Simulation summary

| compound | space group | case | lab value | functional | remark | result |
|---|---|---|---|---|---|---|
| Ni3V | P63/mmc, hexagonal | on the lattice of NbNi3 | - | WC | - | average DOS within approximately ±0.2 eV of the Fermi level 0.925 states/eV per atom |
| Mn2Pt2Ni5 | C2/m | - | - | MACE-MPA-0 (machine-learned potential) | - | lowest optical phonon frequency at Γ (imaginary shown as negative) 64.57 cm-1 |
| AsO2 | I41/amd, tetragonal | - | - | PBEsol | - | average DOS within approximately ±0.2 eV of the Fermi level 0.296 states/eV per atom |
| GaSCl | P3m1, trigonal | - | - | HSE06+BSE | - | n(589 nm) with excitonic effects 2.231 |
| SbOBr3 | C2/m, monoclinic | - | - | r2SCAN+D3(BJ) | - | formation energy from the elements -0.84 eV atom⁻¹ |
| SnFe3S2 | P63/mmc, hexagonal | - | - | rVV10 | - | volumetric mass density 5.448 g/cc; average nearest-neighbor distance 2.388 Å; a-axis lattice constant 4.181 Å; c-axis length 14.11 Å; average S-site bond length (4 nearest neighbors) 2.486 Å |
| AgPbTeF | P4/nmm | - | - | SevenNet-l3i5 (machine-learned potential) | - | modulus of rigidity (Hill average) 4.57 GPa; Hill-averaged Young's modulus 13.24 GPa; second-order elastic constant C11 65.60 GPa; second-order elastic constant C12 26.15 GPa; second-order elastic constant C13 35.94 GPa; second-order elastic constant C33 54.20 GPa |
| Pb2Cu2Dy | I4/mmm, tetragonal | - | - | BEEF-vdW | doubtful: it includes the strain energy of another functional's geometry | formation energy from the elements 0.00 eV atom⁻¹ |
| Na2CdSiSe4 | I-42m | - | - | PET-MAD-S 1.6 (machine-learned potential) | - | lowest optical phonon frequency at Γ (imaginary shown as negative) 43.78 cm-1 |
| Al7Cu2Ni5 | Cmmm, orthorhombic | - | - | OFR2 | - | average DOS within approximately ±0.4 eV of the Fermi level 0.319 states/eV per atom |
| C14H12F12I2N2 | P-1 | - | - | r2SCAN+D3(BJ) | without LO-TO splitting | highest-frequency Γ mode without LO–TO splitting 3115 cm-1 |
| GeInSbTe4 | Cm, monoclinic | - | - | rev-vdW-DF2 | - | average DOS within approximately ±0.4 eV of the Fermi level 0.277 states/eV per atom |
| In2AlCu3Co6 | C2/m, monoclinic | - | - | PBEsol | - | formation energy from the elements 0.09 eV atom⁻¹ |
| ZrSeTe | I212121, orthorhombic | +1% uniaxial strain along [010] | - | HSE06 | - | d_max from Se to its first coordination shell 2.530 Å; mean ε_trans -0.199 % |
| LaCoC2 | P41 | on the lattice of LaRuC2 | - | PBEsol | - | calculated energy band gap 0.00 eV |
| Ni5Ag4 | I4/mmm, tetragonal | - | - | r²SCAN | - | V/N 13.6 A^3/atom |
| HfW3C2N2 | C2/m | - | - | r²SCAN | - | volumetric mass density 15.03 g/cc; average nearest-neighbor distance 2.193 Å; a-axis lattice constant 12.53 Å; length of lattice vector b 2.965 Å; c-axis length 5.086 Å; lattice parameter β (conventional cell) 113.8 deg |
| AlGa5N3As3 | Cm, monoclinic | - | - | PBEsol | - | average As-site bond length (4 nearest neighbors) 2.387 Å |
| YScTl2S4 | P2/m | - | - | PET-OMAD-S (machine-learned potential) | - | modulus of rigidity (Hill average) 29.01 GPa; Hill-averaged Young's modulus 73.50 GPa; Poisson's ratio from the Hill-averaged bulk and shear moduli 0.267; vL (polycrystal) 3.936 km s⁻¹; speed of sound (shear waves, polycrystal) 2.220 km s⁻¹; Debye temperature (elastic) 256.1 K |
| AuTaH6 | R-3m | - | - | HSE06 | doubtful: it includes the strain energy of another functional's geometry | formation energy from the elements 0.48 eV atom⁻¹ |
| Ni8Pt | I4/mmm, tetragonal | - | - | LDA | - | average DOS within approximately ±0.2 eV of the Fermi level 1.730 states/eV per atom; DOS spin polarization near EF -73.59 %; max. atomic spin moment ms 0.682 μ_B |
| orthorhombic perovskite SnSrO3 | Pnma, orthorhombic | - | optical gap = 4.06 eV (perovskite) | HSE06 | - | calculated energy band gap 3.60 eV |
| Mn4Se3S | P-43m | - | - | PBEsol | not the ground state | volumetric mass density 4.327 g/cc; average nearest-neighbor distance 2.436 Å; a-axis lattice constant 5.724 Å; average Mn-site bond length (4 nearest neighbors) 2.480 Å |
| InCuNi2 | Fm-3m, cubic | - | - | RPA@r2SCAN | - | formation energy from the elements -0.08 eV atom⁻¹ |
| Co2PtPdNi4 | Pmm2 | - | - | PBEsol | - | V/N 11.6 A^3/atom |
| Pb5SrTe6 | C2/m, monoclinic | - | - | PBEsol | - | V/N 33.8 A^3/atom |
| Mn2PdPtFe6 | P4mm, tetragonal | - | - | r²SCAN | - | calculated energy band gap 0.00 eV |
| Fe6IrAl | R-3m | - | - | HSE12 | - | average DOS within approximately ±0.2 eV of the Fermi level 0.260 states/eV per atom; DOS spin polarization near EF -9.41 %; max. atomic spin moment ms 3.391 μ_B |
| La2Au6Tl | P-3m1 | - | - | PET-MAD-S 1.6 (machine-learned potential) | - | lowest optical phonon frequency at Γ (imaginary shown as negative) 27.14 cm-1 |
| LiNbO3-type TiZnO3 | R3c, rhombohedral | - | - | MACE-MPA-0 (machine-learned potential) | - | energy measured from that of the R-3 ordering with an unlike-pair fraction of 25% 25.22 meV per atom |
| Eu2PBr | R-3m | - | volume = 30.39 Å³/atom (diffraction) | PBEsol | - | V/N 26.5 A^3/atom |
| vacancy-ordered double perovskite Rb2PtCl6 | Fm-3m | -0.5% biaxial strain in the (001) plane | - | evGW0@r2SCAN | - | calculated energy band gap 4.77 eV |